{"compound": "IrPS", "space_group": "P213", "system": "uniaxial strain ε = +1.2% along [001]", "method": "MS0", "volume [Å³/atom]": 15.1}
{"compound": "Pd2Ni4ZnCd5", "space_group": "I4/mmm", "method": "PBEsol", "volume [Å³/atom]": 14.6}
{"compound": "Fr4BiAsSb4", "space_group": "Fmm2", "method": "PET-MAD-S 1.6 (machine-learned potential)", "volume [Å³/atom]": 51.8}
{"compound": "TaAl", "space_group": "P213", "method": "r2SCAN", "volume [Å³/atom]": 17.1}
{"compound": "Zn3TiRh4", "space_group": "P4/mmm", "method": "r2SCAN", "volume [Å³/atom]": 13.5}
{"compound": "SrRh3Ga2", "space_group": "P6/mmm", "method": "rev-vdW-DF2", "volume [Å³/atom]": 17.9}
{"compound": "EuIn2O4I", "space_group": "P4/mmm", "method": "r2SCAN", "volume [Å³/atom]": 17.7}
{"compound": "Ga4NP2Sb", "space_group": "P-4m2", "method": "PBEsol", "volume [Å³/atom]": 19.3}
{"compound": "InGa2Al3As4Sb2", "space_group": "Cm", "method": "MACE-MPA-0 (machine-learned potential)", "volume [Å³/atom]": 26.5}
{"compound": "PtAuAgZn", "space_group": "P4mm", "method": "rSCAN", "volume [Å³/atom]": 15.9}
{"compound": "LiBeSb", "space_group": "F-43m", "method": "LDA", "volume [Å³/atom]": 17.3, "experiment": "LiBeSb (P63mc): volume = 16.78 Å³/atom (diffraction)"}
{"compound": "Ga4PAsSb2", "space_group": "R3m", "system": "under 1.5 GPa pressure", "method": "r²SCAN+rVV10", "volume [Å³/atom]": 24.3}
{"compound": "Li2MgCdBiSb", "space_group": "Pmm2", "method": "HSE06", "volume [Å³/atom]": 25.4}
{"compound": "AgAlS2", "space_group": "R-3m", "system": "+2% biaxial strain in the (0001) plane", "method": "PET-OMat-S (machine-learned potential)", "volume [Å³/atom]": 20.8, "experiment": "unstrained AgAlS2 (P3m1): volume = 18.14 Å³/atom (diffraction)"}
{"compound": "Cu6ZnGa", "space_group": "P-6m2", "method": "PBEsol", "volume [Å³/atom]": 11.9}
{"compound": "Sc2SbSe", "space_group": "P4/mmm", "method": "TPSS", "volume [Å³/atom]": 23.0}